Experiment gives ZrO2 (P21/c) a = 5.147, b = 5.205, c = 5.319 Å (powder XRD, on the paper's own axes). With revPBE, we obtain for m-ZrO2 a lattice constant a of 5.219 Å, a cell length b of 5.261 Å, a c-axis length of 5.417 Å and an interaxial angle β of 99.72 deg.
As measured, Li2MoO3(TeO3) (P21/c) has a volume of 12.17 Å³/atom (293 K, diffraction). Calculations on Li2MoO3(TeO3) (space group P21/c, no. 14) with B3LYP yield a volume of 13 A^3/atom.
Measurements on SmS (Fm-3m) find a = 5.97 Å (rock salt, semiconducting state). Calculations on rock-salt SmS (space group Fm-3m) (4f electrons in the valence) with r2SCAN+rVV10 yield a lattice constant a of 5.804 Å.
Calculations on CrF3 (space group R-3c) with revPBE (remark: in its own antiferromagnetic order) yield a net magnetic moment μ of 0.0 μB/atom.
Experiment gives PdCu3 (Pm-3m) a = 3.65 Å (L1_2). With PBE, we obtain for Cu3Au-type PdCu3 a lattice constant a of 3.720 Å.
With revPBE+D3, we obtain for BaHo2ZnO5 (space group Pnma, no. 62) (remark: 4f levels left out) a calculated bandgap of 3.2 eV.
With optB86b-vdW, we obtain for Zn3In2S6 (space group P3m1) a heat of formation of -0.7 eV/atom.
Experiment gives CoSi (P213) a C11 of 345.3 GPa (single crystal, 300 K) and a C12 of 131.3 GPa (single crystal, 300 K). With r²SCAN, we obtain for B20 CoSi a shear modulus of a randomly oriented polycrystal of 134 GPa, an effective isotropic Young modulus Y of 341 GPa, a single-crystal elastic constant C11 of 424 GPa, a single-crystal elastic constant C12 of 162 GPa, a single-crystal elastic constant C13 of 162 GPa and a single-crystal elastic constant C33 of 424 GPa.
With r2SCAN0, we obtain for orthorhombic PdSe2 (space group Pbca) a heat of formation of -0.4 eV/atom.
With LDA, we obtain for CeWO4Cl (space group Pc) a spin moment per Ce atom of 0.64 μ_B.
With HSE06, we obtain for BaLa2In2Se7 (space group Pbam, no. 55) a heat of formation of -1.7 eV/atom.
With PBEsol, we obtain for CsBiGeS4 (space group P21/c, no. 14) a lattice constant a of 6.553 Å, a cell length b of 6.784 Å, a c-axis length of 19.108 Å and an interaxial angle β of 112.50 deg.
Calculations on AgBiP2S6 (space group P-1, no. 2) with SCAN yield a heat of formation of -0.3 eV/atom.
Measurements on KBO2 (R-3c) find a formation enthalpy of -981.6 kJ/mol (298.15 K). Calculations on KBO2 (space group R-3c) with LAK yield a heat of formation of -2.5 eV/atom.
Calculations on BiCuOSe (space group P4/nmm, no. 129) with revPBE yield a volume of 18 A^3/atom.
With PBEsol, we obtain for δ-MoN (space group P63mc, no. 186) a net magnetic moment μ of 0.0 μB/atom.
Calculations on huntite-type GdFe3(BO3)4 with vdW-DF2 yield a spin moment per Gd atom of 6.82 μ_B and a spin moment per Fe atom of 3.78 μ_B.
Calculations on BiMg2VO6 (space group Pnma, no. 62) with PBE0 yield a volume of 13 A^3/atom.
Calculations on Cs2CO3 (space group P21/c, no. 14) with revTPSS yield a calculated bandgap of 3.7 eV.
In the lab, Rh2CuSn (Fm-3m) shows a = 6.146 Å (diffraction). Calculations on Heusler Rh2CuSn with LDA yield a lattice constant a of 6.075 Å.
Measurements on LuIr2 (Fd-3m) find a volume of 17.25 Å³/atom (diffraction). With MS2, we obtain for LuIr2 (space group Fd-3m, no. 227) a volume of 17 A^3/atom.
When Nd2CuO4 (I4/mmm) is measured, the volume is 13.57 Å³/atom (293 K, diffraction). Calculations on T′-Nd2CuO4 (space group I4/mmm, no. 139) with LAK yield a volume of 14 A^3/atom.
Experiment gives CdTeO3 (phase not stated) a formation enthalpy of -645.6 kJ/mol (crystalline). Calculations on β-CdTeO3 with HSE06+D3 yield a heat of formation of -1.1 eV/atom.
When Na2W2O7 (Cmce) is measured, a = 7.216, b = 11.899, c = 14.716 Å (diffraction, on the paper's own axes). With BLYP, we obtain for Na2W2O7 (space group Cmce, no. 64) a lattice constant a of 7.328 Å, a cell length b of 12.221 Å and a c-axis length of 15.268 Å.